formula  symmetry  case  theory  remark  result  measured
intermetallic MoIr  R-3m  -  GGA-PBEsol  -  unit-cell parameter a 2.731 Å; lattice parameter c 13.56 Å  -
YCu2Er  Fm-3m  Zn substituting for Cu, 1 in 16  SevenNet-0 (machine-learned potential)  -  substitutional energy -0.10 eV  -
titanium zirconium ruthenium oxide (Ti2ZrRuO8)  Immm  -  GGA-PBE  -  average distance from Zr to its 6 nearest neighbors 2.093 Å  -
thallium cadmium tin telluride (Tl2CdSnTe4)  I-42m  (100) facet, 13.0 Å film  PBE0@PBE  -  CBM depth below vacuum 4.08 eV  -
InGa3N4  P3m1  C substituting for N (site 3 of 4), 25% C  SCAN  doubtful  total spin moment ms of the cell 0.261 μ_B; largest atomic spin magnetic moment 0.083 μ_B  -
zirconium titanate (ZrTiO4)  C2/m  (100) facet, 15.4 Å film  GGA-PBEsol  -  calculated min. direct gap 2.007 eV  bulk ZrTiO4 (alloy, Pbcn): band gap 3.65 eV (diffuse reflectance at room temperature)
SnSSe  P3m1  2D sheet, 4 layers  PBE+D3(BJ)  -  CBM depth below vacuum 5.60 eV  -
intermetallic PtCu5(10-10) slab  P-3m1  6.8 Å film  SevenNet-l3i5 (machine-learned potential)  -  surface energy per unit area 1.57 J/m^2  -
wurtzite gallium nitride(10-10) slab  -  8.4 Å film  GGA-PBE  -  valence band maximum below the vacuum level 5.65 eV  GaN (P63mc): ionisation energy 7.5 eV (p-type; sum of electron affinity and band gap)
silicon carbide (SiC)  P63/mmc  neutral Si vacancy, 36-atom cell  revPBE  doubtful  DOS within ~0.4 eV of EF 0.250 states/eV per atom  -
ScAlN2  R3m  (11-20) surface, 8.1 Å film  DFT-LDA  -  calculated min. direct gap 1.947 eV  -
Ge2NbTiO8  C222  -  r2SCAN meta-GGA  doubtful  DOS within ~0.4 eV of EF 0.263 states/eV per atom; DOS spin polarization near EF 78.38 %  -